Computed values

PBE run on MgTe (No. 216) (remark: without LO-TO splitting) finished: highest zone-center phonon frequency = 231 cm-1; vs experiment: MgTe (phase not stated): zone-centre TO phonon = 235 cm⁻¹ (300 K, Raman spectroscopy)
MACE-MPA-0+D3(BJ) (machine-learned potential) run on YSc2N3 (No. 164), -2.4% (0001) biaxial strain (remark: without LO-TO splitting) finished: highest zone-center phonon frequency = 671 cm-1
MACE-MPA-0 (machine-learned potential) run on ordered Sn1.5Si1.5Pb2 (No. 8) (remark: without LO-TO splitting) finished: highest zone-center phonon frequency = 374 cm-1
PET-MAD-S 1.6 (machine-learned potential) run on MgY2GeS6 (No. 187) (remark: without LO-TO splitting) finished: highest zone-center phonon frequency = 371 cm-1
PBEsol run on ordered Ge0.25Si0.75 (No. 44) (remark: without LO-TO splitting) finished: highest zone-center phonon frequency = 490 cm-1; vs experiment: Ge0.25Si0.75 (diamond-type random alloy, Fd-3m): highest zone-centre phonon = 502 cm⁻¹ (film, 300 K, Raman scattering)
PBE run on ordered Sn0.5Si0.5O2 (No. 65), -3% (100) biaxial strain (remark: without LO-TO splitting) finished: highest zone-center phonon frequency = 864 cm-1
PBEsol run on Li2H6SeSO10 (P1) (remark: without LO-TO splitting) finished: highest zone-center phonon frequency = 3473 cm-1
PBEsol run on Al3P2As (P3m1) (remark: without LO-TO splitting) finished: highest zone-center phonon frequency = 434 cm-1